ZnSiO<sub>3</sub> (#72), +1.5% [100] uniaxial strain, lateral dimensions fixed / GGA-PBEsol / calculated smallest direct gap: 3.549 eV
ordered Sb<sub>0.5</sub>P<sub>1.5</sub>In (#187), lattice fixed to that of SbIn<sub>2</sub>As<sub>3</sub> / r2SCAN+D3(BJ) (remark: doubtful) / density of states within about 0.2 eV of the Fermi level: 0.408 states/eV per atom
TiSi (#65), uniaxial [010] strain of +1% / GGA-PBE / density of states within about 0.2 eV of the Fermi level: 0.604 states/eV per atom / energy relative to the unstrained cell: 0.508 meV/atom / uniaxial stress, positive in tension: 0.890 GPa
Ga4Cl7 (R-3m), at 2 GPa / r²SCAN / volume: 24.4 Å³ per atom
ordered YSc<sub>0.5</sub>Al<sub>0.5</sub>N<sub>2</sub> (#139) / HSE03 / calculated smallest direct gap: 1.322 eV
PtHg<sub>2</sub> (#123), uniaxial [110] strain of -1.5% / PET-MAD-S 1.6 (machine-learned potential) / energy relative to the unstrained cell: 0.617 meV/atom / uniaxial stress, positive in tension: -0.574 GPa
Pb<sub>2</sub>TiTaO<sub>6</sub> (#123), uniaxial [110] strain of +0.8% / LDA / calculated band gap: 0.00 eV
NaSi<sub>2</sub>N<sub>3</sub> (#36), uniaxial [010] strain of -0.8% / HSE06 / calculated band gap: 5.77 eV
In2Ga2P3F3 (R3) / r²SCAN / calculated band gap: 0.00 eV
ordered ZnGe<sub>0.25</sub>Si<sub>0.75</sub>N<sub>2</sub> (#81) / LDA / calculated band gap: 3.15 eV
AgBiPI (R3m) / PBE+D3(BJ) / bulk modulus: 52 GPa
MnP-type NiSi (#62), uniaxial [001] strain of +1% / GGA-PBE / volume: 12.3 Å³ per atom [observed: unstrained NiSi (Pnma): volume = 12.10 Å³/atom (diffraction)]
α-RhBi<sub>2</sub>, under biaxial strain of +1.5% in the (001) plane / r²SCAN / density of states within about 0.4 eV of the Fermi level: 0.329 states/eV per atom / energy relative to the unstrained cell: 6.249 meV/atom / mean in-plane stress, positive in tension: 2.673 GPa
NiCuAl (#119) / EAM (force field) (remark: doubtful) / elastic constant C11: 105.5 GPa / elastic constant C12: 112.9 GPa / elastic constant C13: 103.7 GPa / elastic constant C33: 114.8 GPa / elastic constant C44: -3.36 GPa
TaNb<sub>5</sub>N<sub>6</sub> (#8), under biaxial strain of -1.5% in the (001) plane / PET-OMAD-S (machine-learned potential) / energy relative to the unstrained cell: 8.781 meV/atom / mean in-plane stress, positive in tension: -9.175 GPa
MoS2, sheet, +2% uniaxial strain along a shortest lattice vector, other dimensions held / GFN1-xTB (tight binding) / lowest optical phonon at the zone centre (negative if imaginary): 234.9 cm⁻¹
Al<sub>3</sub>NSb<sub>2</sub> (#156) / r²SCAN / volume: 22.5 Å³ per atom
VTe<sub>2</sub>, 2D sheet, uniaxial ΔL/L<sub>0</sub> = +1.5% along the in-plane direction orthogonal to a shortest lattice vector / LDA / net magnetic moment: 0.19 μB per atom
HfTi<sub>2</sub>N<sub>3</sub> (#164) / PET-OMAD-S (machine-learned potential) / formation energy: -1.93 eV per atom
Mn<sub>3</sub>Ni<sub>3</sub>AsP<sub>2</sub> (#174) / GGA-PBEsol / net magnetic moment: 0.77 μB per atom
4H-Ge (P63/mmc), -1.5% biaxial strain in the (10-10) plane / GFN1-xTB (tight binding) / calculated band gap: 0.00 eV
rhombohedral BaTiO<sub>3</sub> / WC / mean electron effective mass: 0.89 electron masses [observed: BaTiO3 (P4mm): electron mass = 6.5 m_e (n-type)]
ordered Ga<sub>0.75</sub>Al<sub>0.25</sub>P (#38), under biaxial strain of -1.5% in the (001) plane / GGA-PBEsol / static dielectric constant: 12.0
Ce<sub>2</sub>HfO<sub>6</sub> (#71), uniaxial [100] strain of +1% / GGA-PBEsol / hole mass (harmonic mean over directions): 1.542 m_e / energy relative to the unstrained cell: 0.694 meV/atom / uniaxial stress, positive in tension: 2.009 GPa